Simulation summary

Formula	Symmetry	Case	Functional	Result	experimental value
BaMg5Sn2	Immm	-	r2SCAN	single-crystal elastic constant C44 23.4 GPa; single-crystal elastic constant C55 37.1 GPa; single-crystal elastic constant C66 27.7 GPa	-
α-Cu(IO₃)₂	-	-	r2SCAN	mean local plus induced spin moment per Cu atom 1 μ_B	-
AgTi(SO₄)₂	C2/m, #12	-	r2SCAN+U	first-order pressure coefficient of the electronic gap 17.1 meV/GPa; theoretical bandgap volume deformation potential α_V -0.50 eV; theoretical volume deformation potential of the minimum direct band gap -0.43 eV; volume scaling exponent of the magnetic moment 0.04; bulk modulus B 29.1 GPa	-
CuCrTiS₄	P2/m, #10	-	r2SCAN	average partial charge on copper by Bader partitioning 0.68 e; average partial charge on chromium by Bader partitioning 1.38 e; average partial charge on titanium by Bader partitioning 1.83 e; average partial charge on sulfur by Bader partitioning -0.97 e	-
monoclinic Cr₃Se₄	C2/m, #12	-	r2SCAN	average Bader volume of Cr 11.1 Å³; average Bader volume of Se 26.7 Å³	-
C₁₂H₈Br₂N₂O₂Ru	Pc, #7	-	r2SCAN+rVV10	E(VB) − E(VB−1) 0.05 eV	-
V₃Co₂Rh₃	Immm, #71	-	r2SCAN	net magnetization 0.09 μ_B/atom	-
BaRh₂AsP	Cmcm, #63	-	r2SCAN	average Bader volume of Ba 26.2 Å³; average Bader volume of Rh 17.6 Å³; average Bader volume of As 22.4 Å³; average Bader volume of P 19.6 Å³	-
YIrH₆	R3̄m, #166	-	r2SCAN	EFG tensor eigenvalue V_zz for Y 2.13 ×10²¹ V/m²; asymmetry parameter of the electric field gradient at Y 0.00; EFG tensor eigenvalue V_zz for H 1.25 ×10²¹ V/m²; asymmetry parameter of the electric field gradient at H 0.27; absolute value of the nuclear quadrupole coupling constant of hydrogen 0.087 MHz; highest H NQR frequency 0.071 MHz	-
SrPdPtSi2	I-4m2	-	r2SCAN	Pd–Si nearest-neighbor distance 2.47 angstrom; Pt–Si nearest-neighbor distance 2.47 angstrom; Sr–Si nearest-neighbor distance 3.30 angstrom	-
NdRu₂Ge₂	I4/mmm, #139	-	r2SCAN	free-carrier plasma energy without interband screening 4.44 eV; minimum unscreened plasma energy over polarizations 3.68 eV; position of the lowest plasmon resonance 15.18 eV; opaque-surface solar absorptance α_sol 50 %; daylight transmission at 10 nm thickness 30 %; spectral extent of optical hyperbolicity 0.00 eV	-
Mg₄Zn	I4/m, #87	-	r2SCAN	Zn-3d N(E_F) per eV per Zn atom 0.006	-
KCuFeCl₅	C2/c, #15	-	r2SCAN+SOC	Cu orbital magnetic moment (spin quantization axis along [0.22 0 1]) 0.020 μ_B; Fe orbital magnetic moment (spin quantization axis along [0.22 0 1]) 0.053 μ_B; μ_orb of Cu (spins ∥ b) 0.028 μ_B; μ_orb of Fe (spins ∥ b) 0.044 μ_B	-
La₂Rh₄Sb₃As	P4̄m2, #115	antimony-121 Mössbauer spectra	r2SCAN	site-averaged isomer shift δ_IS (rel. to InSb) 1.88 mm/s	-
Pt₃Cu₃In₂	Pmmm, #47	-	r2SCAN	CIELAB lightness L* 81; CIELAB a* (+ red, − green) 0.00; b* value 6; metric chroma C*_ab 6	-
SrCaAg₂F₆	P2₁/c, #14	-	r2SCAN	per-atom electron population of the occupied Ag(4d) states 9.9; mean energy of the filled silver 4d states measured from the valence band edge -0.82 eV; per-atom electron population of the occupied F(2p) states 5.8; mean energy of the filled fluorine 2p states measured from the valence band edge -3.29 eV	-
TaRh₂Au	P4/mmm, #123	-	r2SCAN	density of states at the Fermi level 0.12 per eV per atom	-
YNi₃Rh₂	Cmmm, #65	-	r2SCAN	single-crystal elastic constant C11 299 GPa; single-crystal elastic constant C12 131 GPa; single-crystal elastic constant C13 125 GPa; single-crystal elastic constant C22 279 GPa; single-crystal elastic constant C23 117 GPa; single-crystal elastic constant C33 335 GPa	-
KMnSnCl5	C2/c	-	r2SCAN+SOC	MAE per unit volume 0.011 MJ/m³; E_MAE 0.016 meV per magnetic atom	-
Hf₂TiN₃	I4/mmm, #139	-	r2SCAN	EFG tensor eigenvalue V_zz for Hf 2.92 ×10²¹ V/m²; asymmetry parameter of the electric field gradient at Hf 0.00; absolute value of the nuclear quadrupole coupling constant of hafnium 238 MHz; highest Hf NQR frequency 51.0 MHz; EFG tensor eigenvalue V_zz for Ti -1.15 ×10²¹ V/m²; asymmetry parameter of the electric field gradient at Ti 0.00	-
Ti₃Ga₂Al	C2/c, #15	-	r2SCAN	density of states at the Fermi level 0.42 per eV per atom	-
Ti₆AlP₂	P6̄2m, #189	-	r2SCAN	ratio of absorption cross-section to particle volume for a small sphere suspended in water at wavelengths of 400 to 700 nm 15 μm²/μm³; ratio of absorption cross-section to particle volume for a small sphere suspended in water at wavelengths of 700 to 1350 nm 3.7 μm²/μm³	-
C₁₀H₂₀I₂Si₂	P1̄, #2	-	r2SCAN+rVV10	average partial charge on silicon by Bader partitioning 2.93 e; average partial charge on carbon by Bader partitioning -0.66 e; average partial charge on hydrogen by Bader partitioning 0.03 e; average partial charge on iodine by Bader partitioning 0.07 e	-
NaEu(SO₄)₂	P2₁/m, #11	-	r2SCAN shifted to the HSE06 gap	theoretical absorption edge offset above E_g 0.05 eV; direct absorption edge (α = 10 μm⁻¹) 2.68 eV; α_dir(589 nm) 0.00 per μm; ideal solar cell efficiency η (thickness L = 0.5 μm, direct absorption) 10.2 %	-
SbAs₃Te₆	P2₁/m, #11	-	r2SCAN+rVV10	first-order pressure coefficient of the electronic gap -15.2 meV/GPa; theoretical bandgap volume deformation potential α_V 0.34 eV; theoretical volume deformation potential of the minimum direct band gap 0.58 eV; bulk modulus B 22.5 GPa	-
Rb₂MoBr₅Cl	Fmm2, #42	-	r2SCAN+U+rVV10	net magnetization 0.00 μ_B/atom	-
LiNb3O8	Cmcm	-	r2SCAN	volume per atom 14.5 Å^3/atom	LiNb3O8 (P21/c): volume 11.39 Å³/atom (diffraction)
ScCoNiSn	F4̄3m, #216	-	r2SCAN	Sc-3d N(E_F) per eV per Sc atom 0.34; Co-3d N(E_F) per eV per Co atom 0.091; Ni-3d N(E_F) per eV per Ni atom 0.23; Sn-5s N(E_F) per eV per Sn atom 0.009; Sn-5p N(E_F) per eV per Sn atom 0.12	-
Li2Sm2Ge3	Cmcm	-	r2SCAN	average Bader volume of Li 3.4 Å³; average Bader volume of Sm 20.6 Å³; average Bader volume of Ge 30.4 Å³	-
Yb2RuOsO6	C2/m	-	r2SCAN	formation energy from the elements -2.11 eV per atom	-
Cs₃NpO₂Cl₄	C2/c, #15	-	r2SCAN+rVV10	electron effective mass m_n* (density of states) 18 mₑ; electron effective density of states (Nc) at 300 K 2e+21 per cm³; energy offset of the next same-spin conduction band 0.00 eV; energy of the opposite-spin conduction band minimum above the CBM 0.18 eV; effective hole mass for density of states calculations 20 mₑ; effective valence band density of states (300 K) 2.3e+21 per cm³	-
Sm₅Ga₃	I4/mcm, #140	-	r2SCAN	non-4f contribution to the total magnetic moment 1.07 μB per formula unit; magnetic polarization J with 4f moments omitted 0.058 T; percentage spin polarisation at E_F without 4f moments 5	-